DFT results

At the r2SCAN meta-GGA level, Cu7Co intermetallic (Fm-3m, #225) (remark: not the ground state) shows a lowest optical-branch frequency at the BZ center (negative for an imaginary mode) of 118.0 cm-1.
According to MACE-MPA-0 (machine-learned potential), AgIrS2 (silver iridium sulfide) (R-3m, #166) has an elastic modulus C44 of 7.42 GPa and a Poisson's ratio (Hill) of 0.383.
At the DFT (PBEsol) level, Pb3Sn3SeS5 (Cm) shows a calculated Eg^dir of 0.511 eV.
According to rVV10, Al2HfN2 (aluminum hafnium nitride) (R-3m, #166) has a V/N of 11.7 Å^3/atom.
According to r2SCAN meta-GGA, Sn2Pb2Te3Se (Cm, #8) has a V/N of 32.3 Å^3/atom.
At the DFT (PBEsol) level, IrWO4 (iridium tungsten oxide) (I41md, #109) shows a Poisson's ratio (Hill) of 0.367, a longitudinal sound velocity vl (polycrystalline) of 5.875 km s⁻¹, a polycrystalline transverse sound velocity of 2.693 km s⁻¹ and a Debye temperature from elastic constants of 406.6 K.
According to HSE06 hybrid DFT, ScAgS2 (P3m1) has a calculated band gap Eg of 2.58 eV.
At the DFT (PBEsol) level, rocksalt barium telluride (Fm-3m, #225) (+1.5% equibiaxial strain in (110)) shows a strain energy of 3.226 meV atom⁻¹ and a direction-averaged in-plane stress σip (positive for tension) of 0.848 GPa.
At the PET-OMAD-S+D3(BJ) (machine-learned potential) level, CaMg2Bi2 (P-3m1) (at 2 GPa) shows a V/N of 26.7 Å^3/atom. In the lab, CaMg2Bi2 (P-3m1) at ambient pressure shows a volume of 29.76 Å³/atom (diffraction).
According to PET-MAD-S 1.6 (machine-learned potential), hafnon (hafnium silicate) (-3% uniaxial deformation along [110], cell otherwise fixed) has a strain energy of 9.740 meV atom⁻¹ and a uniaxial stress (tension positive) of -9.879 GPa.
According to SevenNet-l3i5+D3(BJ) (machine-learned potential), SnSTe (I212121, #24) (under uniaxial strain of -3% in the [100] direction) (remark: doubtful: it relaxed to a cell whose proportions differ from the given one's by over 8%; without LO-TO splitting) has a top zone-centre optical mode of 294 cm-1.
According to DFT-LDA, pilsenite (Bi4Te3) (at p = 1.5 GPa) has a calculated band gap Eg of 0.00 eV.
At the r2SCAN meta-GGA level, Mg3BN3 (P4/mmm) (+1.2% uniaxial strain along [001]) (remark: without LO-TO splitting) shows a top zone-centre optical mode of 1767 cm-1.
According to HISS+SOC, NbTa2CN2 (Pm, #6) ([100], [010] shear strain component = +4.5%) has a calculated band gap Eg of 0.00 eV.
At the optB88-vdW level, Ag2SnSSe2 (Cmc21) shows a V/N of 27.7 Å^3/atom.
At the SevenNet-0+D3(BJ) (machine-learned potential) level, MgBaB2O5 (C2, #5) (remark: without LO-TO splitting) shows a top zone-centre optical mode of 1320 cm-1.
According to r2SCAN+SOC, Y3PtAg2 (P4/mmm) has a D(E) averaged from about 0.4 eV below to about 0.4 eV above EF of 0.645 states/eV per atom.
According to r2SCAN meta-GGA, MgTl2Se4 (magnesium thallium selenide) (P-42m, #111) has a calculated Eg^dir of 0.609 eV.
At the HISS level, MgHf3C4 (magnesium hafnium carbide) (Pm-3m, #221) shows a V/N of 12.4 Å^3/atom.
At the DFT (PBEsol) level, SrAl2C2 (strontium aluminum carbide) (P-3m1, #164) (-0.5% equibiaxial strain in (0001)) shows a calculated band gap Eg of 0.37 eV.
According to r2SCAN+rVV10, CaIn2Cl4 (calcium indium chloride) (C2/m, #12) (remark: doubtful: two programs disagree under rVV10) has a lattice constant a of 12.97 Å.
According to r2SCAN+D3(BJ), CdCa2SeO6 (R-3, #148) has an effective mass of electrons of 0.48 m_e.
At the rev-vdW-DF2 level, GaS (gallium(II) sulfide) (R-3m, #166) shows a V/N of 21.8 Å^3/atom. Measurements on GaS (P63/mmc) find a volume of 21.57 Å³/atom (diffraction).
At the r2SCAN meta-GGA level, chalcopyrite copper gallium sulfide (I-42d, #122) shows a bulk elastic modulus of 86 GPa. In the lab, CuGaS2 (I-42d) shows a bulk modulus of 96 GPa.